Computed values

When the (100) surface of Ca3H2I4 in I4/mmm (4.5 Å film) is calculated with DFT-PBEsol, the calculated band gap is 2.47 eV.
When Sc2InGaSi4O14 in C2 is calculated with HSEsol, the calculated band gap is 5.66 eV.
When the (0001) surface plane of Na3As-type trisodium phosphide (8.8 Å film) is calculated with DFT-PBEsol, the mean distance to the nearest neighbour is 2.885 Å, the distance between the film's outermost nuclei is 7.205 Å and the shortest distance between two atoms is 2.845 Å.
When the (001) surface plane of HfSnO4 in P2/c, No. 13 (10.6 Å film) is calculated with DFT-PBE, the surface energy is 1.20 J/m².
When the (10-10) surface plane of titanium(II) oxide (TiO) in P-62m, No. 189 (15.6 Å film) is calculated with DFT (LDA), the calculated band gap is 0.00 eV.
We ran DFT-PBE on TiSiN2O in P21, No. 4 and found that its static permittivity is 9.2.
When the (11-20) surface plane of ordered AlP0.5As0.5 in P3m1, No. 156 (11.9 Å film) is calculated with DFT-r2SCAN, the electron affinity is 3.80 eV.
We ran DFT-PBE on the (11-20) surface of Ge3Si2C3 in P3m1 (4.9 Å film) and found that its work function is 4.51 eV.
We ran DFT-PBE on a Zn_Ga center (site 3 of 5) in Ga5AlN6 in Cm, No. 8 (20% Zn) and found that its lattice constant a is 16.68 Å, its lattice constant b is 3.194 Å, its lattice constant c is 5.254 Å, its mean distance from the doped site to its 4 nearest neighbours is 2.026 Å and its change in volume per atom is 0.812 %.
We ran DFT-r2SCAN on FeAu7 in I4/mmm, No. 139 and found that its density of states within about 0.4 eV of the Fermi level is 0.526 states/eV per atom and its largest spin moment on one atom is 3.368 μB.
We ran DFT (LDA) on TiRuV2O6 in R3, No. 146 (remark: doubtful: it includes the strain energy of another functional's geometry) and found that its energy of mixing from TiVO3 and RuVO3 in the R3c structure is 29.45 meV/atom.
When a V_Ga⁰ center (site 2 of 3) in In2Ga3AlP6 in P3m1, No. 156 (36-atom cell, from the pure elements) is calculated with r2SCAN+D3(BJ) (remark: doubtful: it includes the strain energy of another functional's geometry), the defect formation energy is 4.94 eV.
We ran DFT-PBEsol on the (101) surface plane of Co2NiSi6 in I4/mmm, No. 139 (14.8 Å film) and found that its density of states within about 0.2 eV of the Fermi level is 0.349 states/eV per atom.
We ran DFT (LDA) on Ba2SrCl6 in P-62m, No. 189 (remark: doubtful: it includes the strain energy of another functional's geometry) and found that its energy of formation is -2.79 eV per atom.
We ran PBE+D3(BJ) on TiMoS2Te2 in P-6m2, No. 187 and found that its lattice constant a is 3.401 Å and its lattice constant c is 12.41 Å.
We ran PBE+D3(BJ) on ordered In0.5Ga0.5Se0.5Te0.5 in R3m, No. 160 (remark: doubtful) and found that its elastic constant C44 is 12.33 GPa and its Poisson's ratio (Hill average) is 0.242.
We ran DFT-PBEsol on Sc2In2AlGa3N8 in C2/m and found that its hole mass (harmonic mean over directions) is 0.578 m_e and its energy of mixing from ScInAl2N4 and ScInGa2N4 in the Imma structure is 1.956 meV/atom.
When the (11-20) surface plane of zinc silicon nitride (ZnSiN2) in P3m1, No. 156 (7.6 Å film) is calculated with PBEsol+D3(BJ) (remark: doubtful: it includes the strain energy of another functional's geometry), the surface energy is 1.64 J/m².
We ran MACE-MPA-0 (machine-learned potential) on ordered MgSn0.5Ge0.5O3 in Cm, No. 8 and found that its bulk modulus is 115 GPa.
When the (11-20) surface plane of Pb4SnS2Te3 in R-3m, No. 166 (8.8 Å film) is calculated with DFT-r2SCAN, the mean distance to the nearest neighbour is 2.870 Å, the distance between the film's outermost nuclei is 7.283 Å and the shortest distance between two atoms is 2.611 Å.
When T2-phase sodium metaniobate is calculated with DFT (LDA), the volume is 11.6 Å³ per atom. As measured, NaNbO3 (Pbcm) has a volume of 11.89 Å³/atom (diffraction).
We ran MS2 on a V_Ti⁰ center in AlB2-type titanium diboride in P6/mmm, No. 191 (24-atom cell, B-rich) (remark: doubtful: it includes the strain energy of another functional's geometry) and found that its defect formation energy is 2.26 eV.
When a Sn_P center in MoPO5 in P4/n, No. 85 (1 in 4) is calculated with DFT-PBEsol, the lattice constant a is 6.288 Å, the lattice constant c is 4.242 Å, the mean distance from the doped site to its 4 nearest neighbours is 1.931 Å and the change in volume per atom is 3.365 %.
When a (001)-oriented film of nickel monosilicide (NiSi) (about 8 Å thick, with Ge for the outermost Si) is calculated with DFT-PBE, the mean distance to the nearest neighbour is 2.297 Å, the height between the outermost atoms is 7.715 Å and the distance from a replaced site to the nearest atom of the rest of the film is 2.394 Å.
We ran HSE06@PBE on a nanosheet of Janus SnSSe (2 layers) (remark: doubtful) and found that its ionization potential is 6.86 eV.
We ran PET-OMat-S (machine-learned potential) on Ba substituting for K in K2TaNbO6 in Fm-3m (1 in 8) and found that its substitution energy is -2.18 eV.
When the (0001) surface plane of ilmenite lithium metaniobate (4.7 Å film) is calculated with HSE06@PBE, the ionization potential is 7.81 eV.
When HfPdSi in Pnma, No. 62 is calculated with DFT-r2SCAN, the calculated gap between filled and empty levels is 0.000 eV.
We ran PET-OMat-S (machine-learned potential) on alpha-GeSe in Pnma (remark: doubtful: it includes the strain energy of another functional's geometry) and found that its energy of formation is -0.22 eV per atom. When GeSe (Pnma) is measured, the formation enthalpy is -50.3 kJ/mol (298.15 K).
We ran PET-MAD-S 1.6 (machine-learned potential) on an In_Si center (next to 2 C) in Si2CGe in Pmm2, No. 25 (1 in 16) and found that its substitution energy is 1.16 eV.
When ZrLiSiAs in P4/nmm is calculated with DFT-PBEsol, the lattice constant a is 3.626 Å, the lattice constant c is 9.903 Å, the density is 5.130 g/cm³, the mean distance to the nearest neighbour is 2.602 Å and the shortest distance between two atoms is 2.540 Å.
We ran DFT-PBE on Ba2PdO3 in Immm, No. 71 and found that its density of states within about 0.4 eV of the Fermi level is 0.193 states/eV per atom.